DFT results

HfPd [Cmcm] / r2SCAN / volume per atom: 18.5 Å3/atom
Y2Ni4RuGa3 [P-4m2] / r2SCAN / volume per atom: 15.8 Å3/atom
Nb2RhSe6 [C2/m] / r2SCAN+rVV10 / volume per atom: 21.9 Å3/atom
Ba6P3ICl2 [C2/m] / r2SCAN+rVV10 / volume per atom: 36.8 Å3/atom
Ti4CN [P2/m] / r2SCAN / volume per atom: 12.8 Å3/atom
Ca2Ge2Si [C2/m] / r2SCAN / volume per atom: 22.9 Å3/atom
LiInTeSe [I212121] / r2SCAN+rVV10 / volume per atom: 29.1 Å3/atom
Zn2Ga4Al [R-3m] / r2SCAN / volume per atom: 17.0 Å3/atom
Zr3Ni4Al2 [C2/m] / r2SCAN / volume per atom: 15.6 Å3/atom
Hf2Zr [I4/mmm] / r2SCAN / volume per atom: 22.7 Å3/atom
LaY [Pmmn] / r2SCAN / volume per atom: 35.8 Å3/atom
Y2Ta4Zn3N3 [C2/c] / r2SCAN / volume per atom: 15.0 Å3/atom
Ca3Ga11 [Immm] / r2SCAN / volume per atom: 19.6 Å3/atom
La2Ni4RhSi3 [P-4m2] / r2SCAN / volume per atom: 16.2 Å3/atom
Zr2RuGa3 [P63/mmc] / r2SCAN / volume per atom: 16.7 Å3/atom
V2FeRh [Pmma] / r2SCAN / volume per atom: 13.3 Å3/atom
Cs2UI5Br [Cm] / r2SCAN+U / volume per atom: 47.6 Å3/atom
Ca5As3F [I4/mcm] / r2SCAN / volume per atom: 23.9 Å3/atom
TlBa6I5 [C2/m] / r2SCAN+rVV10 / volume per atom: 43.3 Å3/atom
Hg3ZrS2Cl6 [P-3m1] / r2SCAN+rVV10 / volume per atom: 27.7 Å3/atom; vs measured: Hg3ZrS2Cl6 (P21/c): volume 26.16 Å³/atom (diffraction)
C12H10CdN6O3 [P-1] / r2SCAN+rVV10 / volume per atom: 10.0 Å3/atom
NaAgCuF5 [C2/c] / r2SCAN / volume per atom: 13.4 Å3/atom
Rb2As2Se3S [P1] / r2SCAN+rVV10 / volume per atom: 32.1 Å3/atom
C4H10ClNO3 [P21] / r2SCAN+rVV10 / volume per atom: 9.8 Å3/atom; vs measured: volume 10.24 Å³/atom (150 K, diffraction)